First-principles data

wurtzite-derived beryllium silicon nitride by HSE06 => theoretical Eg^dir 6.66 eV
K2Rb2OI2 in I4/mmm, no. 139 by HSE06 => theoretical Eg^dir 2.44 eV
SbSiTe3 in R-3, no. 148 by HSE06 => theoretical Eg^dir 1.13 eV [lab value: band gap = 0.6 eV (powder, optical absorption edge)]
silver mercury gallium selenide (AgHg2GaSe4) in I-42m, no. 121 by HSE06 => theoretical Eg^dir 0.60 eV, theoretical band gap including spin-orbit coupling 0.51 eV
double perovskite MgLa2GeO6 by HSE06 => theoretical Eg^dir 6.11 eV, theoretical band gap including spin-orbit coupling 5.98 eV
strontium manganese tin oxide (Sr2MnSnO6) in Fm-3m, no. 225 by r2SCANh => theoretical Eg^dir 2.17 eV, calculated density 6.17 g cm⁻³, formation energy ΔEcp relative to the most competing phases 40 meV atom⁻¹
InSbS3 in P21/m by HSE06 => theoretical Eg^dir 1.88 eV, theoretical band gap including spin-orbit coupling 1.34 eV
palladium vanadium oxide (PdV2O6) in C2/c, no. 15 by HSE06 => theoretical Eg^dir 2.30 eV, calculated density 3.95 g cm⁻³, formation energy ΔEcp relative to the most competing phases 7 meV atom⁻¹